Simulation summary

Measurements on AgF (Fm-3m) find a volume of 14.89 Å³/atom (diffraction). According to MS2, rocksalt silver fluoride (space group Fm-3m) has a volume of 14.9 Å³ per atom.

Experimentally, YAlO3 (P63/mmc) has a volume of 12.34 Å³/atom (diffraction). At the vdW-DF-cx level, hexagonal YAlO3 (space group P63/mmc) shows a volume of 11.8 Å³ per atom.